formula, symmetry, case, theory, result, observed
delafossite platinum cobaltate, -, -, r2SCAN+rVV10, shear modulus G 119 GPa; tensile modulus 311 GPa, -
enargite (Cu3AsS4), -, -, DFT-HSE06, volume 18.5 A^3/atom, volume 18.37 Å³/atom (diffraction)
In2 O6 Zn3, P1, -, DFT-HSE06, theoretical minimum direct energy gap 2.43 eV; theoretical energy gap including spin-orbit interaction 2.41 eV, "In2 O6 Zn3 (lamellar, wurtzite-type ZnO slabs interspersed with InO3 lamella, R-3m): band gap 2.6 eV"
silicon tetrafluoride, I-43m, -, DFT-r2SCAN, shear modulus G 4 GPa; tensile modulus 10 GPa, -
BaLa2Se4, I-42d, (112) surface, DFT-r2SCAN, surface energy γ 0.63 J m-2, -
Ce1 Cr1 N2, Pnma, -, DFT-PBEsol, heat of formation -1.18 eV per atom, -
Hf4 Nb1 Sc1 Si4(210), P4/m, -, DFT-r2SCAN, workfunction 3.86 eV, -
Al1 Si1 Te1, R-3m, -, DFT-HSE06, theoretical minimum direct energy gap 1.88 eV; theoretical energy gap including spin-orbit interaction 1.40 eV, -
S3 Se1 Zn4, R3m, -, DFT-r2SCAN, shear modulus G 34 GPa; tensile modulus 89 GPa, -
NaSnSbTe3, P3m1, -, r2SCAN+rVV10, magnetic moment 0.00 μB per atom, -
AuGa, Pnma, (100) surface, DFT-PBEsol, workfunction 4.52 eV, -
K2CuAs, Cmcm, -, r2SCAN+rVV10, heat of formation -0.45 eV per atom, -